Within HSE06, orthorhombic niobium molybdenum telluride NbMoTe₄ (space group Amm2, no. 38) (remark: doubtful: it includes the strain energy of another functional's geometry) is found to have a formation energy per atom of -0.4 eV atom⁻¹.
hexagonal hafnium zinc carbide Hf₂ZnC (space group P6₃/mmc, no. 194) was studied in SCAN, where its N(E) within ~0.2 eV of E_F equals 0.545 states/eV per atom.
monoclinic intermetallic In₄Pd₆SnPb (space group C2/m, no. 12) was studied in HSE06, where its formation energy per atom equals -0.6 eV atom⁻¹.
HgZn3S2Se2 (space group Pmm2) was studied in HSE06, where its calculated minimum direct band gap equals 1.635 eV, its polycrystalline shear modulus in the Voigt-Reuss-Hill approximation equals 26.70 GPa, its E_VRH equals 70.40 GPa, its Poisson's ratio ν_H in the Hill approximation equals 0.318, its longitudinal wave speed c_L in a polycrystal equals 4.229 km s⁻¹ and its shear sound speed (polycrystalline) equals 2.183 km s⁻¹.
Within mBEEF, baddeleyite-type TiO₂ (remark: doubtful) is found to have a m_e* of 2.25 m0. Measurements on TiO2 (anatase, I41/amd) find an electron mass of 1 m_e (approximate).
rhombohedral LaMg₂SbO₆ (space group R3, no. 146) was studied in PBEsol, where its hole effective mass (harmonic mean over directions) equals 2.330 m0, its polycrystalline shear modulus in the Voigt-Reuss-Hill approximation equals 62.50 GPa, its E_VRH equals 160.1 GPa, its elastic stiffness c11 equals 232.7 GPa and its elastic stiffness c12 equals 100.3 GPa.
orthorhombic intermetallic Co₃Pt₅ (space group Pmm2, no. 25) was studied in r2SCAN, where its ρ_calc equals 17.16 g cm⁻³, its average nearest-neighbour interatomic distance equals 2.580 Å, its cell parameter a equals 2.717 Å, its cell length b equals 4.367 Å, its c-axis lattice parameter equals 9.397 Å and its average distance from the Pt site to its 12 nearest neighbors equals 2.745 Å.
Within PET-OMat-S (machine-learned potential), Ga8P7Sb (space group I-42m) is found to have a volume per atom of 22 Å³/atom.
Zr2CoIn8 (space group P4/mmm) was studied in GAM, where its N(E) within ~0.4 eV of E_F equals 0.501 states/eV per atom.
monoclinic scandium copper carbide Sc₂CuC₂ (space group C2/m, no. 12) was studied in HSE06, where its calculated E_g equals 0.0 eV.
cubic thallium tin bromide Tl₂SnBr₆ (space group Fm3̄m, no. 225) (fixed Tl₂SnCl₆ cell) was studied in HSE06, where its calculated E_g equals 1.8 eV.
rhombohedral copper molybdenum chloride Cu₂MoCl₆ (space group R3̄, no. 148) (+1.5% (0001) biaxial strain, out-of-plane dimension fixed) was studied in r2SCAN+D3(BJ), where its N(E) within ~0.2 eV of E_F equals 0.515 states/eV per atom, its spin polarization around the Fermi energy equals 99.95 %, its maximum local spin moment equals 2.046 μ_B, its strain energy per atom equals 1.545 meV per atom and its mean in-plane normal stress in the tension-positive convention equals 0.965 GPa.
Within PBEsol, monoclinic FeCaOTe (space group P2₁/m, no. 11) (+2% (001) biaxial strain, out-of-plane dimension fixed) is found to have a maximum local spin moment of 3.141 μ_B, a strain energy per atom of 5.949 meV per atom and a mean in-plane normal stress in the tension-positive convention of 2.448 GPa.
Ga4Al2As3Sb3 (space group P3m1) (+3% biaxial strain in the (0001) plane) was studied in MACE-MPA-0 (machine-learned potential), where its volume per atom equals 28 Å³/atom.
Within r2SCAN+rVV10, tetragonal intermetallic Ta₅Mo₃ (space group P4/mmm, no. 123) is found to have a N(E) within ~0.4 eV of E_F of 0.891 states/eV per atom.
orthorhombic intermetallic WRu₂Pt (space group Amm2, no. 38) (-3% (001) biaxial strain, out-of-plane dimension fixed) was studied in HSE06, where its calculated E_g equals 0.0 eV.
Within BEEF-vdW, tetragonal intermetallic Mn₂Mo₃Pt₂Ni₃ (space group P4/mmm, no. 123) (-2% (110) biaxial strain) is found to have a net magnetization of 0.8 μB per atom.
Within SCAN+rVV10, rhombohedral zirconium telluride ZrTe₂ (space group R3̄m, no. 166) is found to have a formation energy per atom of -1.0 eV atom⁻¹. When ZrTe2 (P-3m1) is measured, the formation enthalpy is -294.1 kJ/mol, or -1.016 eV/atom (powder, 298.15 K, fluorine combustion calorimetry).
tetragonal intermetallic Sc₅Ag₄Al (space group P4/mmm, no. 123) (+1.5% (100) biaxial strain, out-of-plane dimension fixed) was studied in PBEsol, where its N(E) within ~0.2 eV of E_F equals 0.782 states/eV per atom, its strain energy per atom equals 4.777 meV per atom and its mean in-plane normal stress in the tension-positive convention equals 2.666 GPa.
Within HSEsol, Fe4Ir2GaSn (space group P-4m2) is found to have a N(E) within ~0.2 eV of E_F of 0.283 states/eV per atom, a spin polarization around the Fermi energy of 5.79 % and a maximum local spin moment of 3.348 μ_B.
MgLa3O (space group Pm-3m) was studied in WC (remark: doubtful: it includes the strain energy of another functional's geometry), where its formation energy per atom equals -1.3 eV atom⁻¹.
Within HSE06, rock-salt CdS (space group Fm3̄m, no. 225) (+1.2% (111) biaxial strain) is found to have a calculated E_g of 1.2 eV. Measurements on unstrained CdS (phase not stated) find a band gap of 2.42 eV (direct, bulk).
Within GW (G₀W₀@HSE06), orthorhombic lead cadmium selenide Pb₃CdSe₄ (space group Amm2, no. 38) (P = 3 GPa) is found to have a calculated E_g of 0.8 eV.
Within rVV10, triclinic C₁₇H₁₀N₅O₈S₄ (space group P1̄, no. 2) is found to have a calculated E_g of 0.8 eV.